DFT results

MgCrP2O7 (C2)
functional: HSE06
remark: without LO-TO splitting
ω_max(Γ): 1184 1/cm

Ba2CdTeO6 (R-3)
functional: r2SCANh
remark: without LO-TO splitting
ω_max(Γ): 751 1/cm
measured: Ba2CdTeO6 (Fm-3m): highest zone-centre phonon = 745 cm⁻¹ (powder, Raman)

Ca2AlTaO6 (calcium aluminum tantalum oxide) (P21/c)
functional: r2SCANh
remark: without LO-TO splitting
ω_max(Γ): 865 1/cm

Mg2In3CrS8 (magnesium indium chromium sulfide) (R-3m)
functional: r²SCAN
remark: without LO-TO splitting
ω_max(Γ): 368 1/cm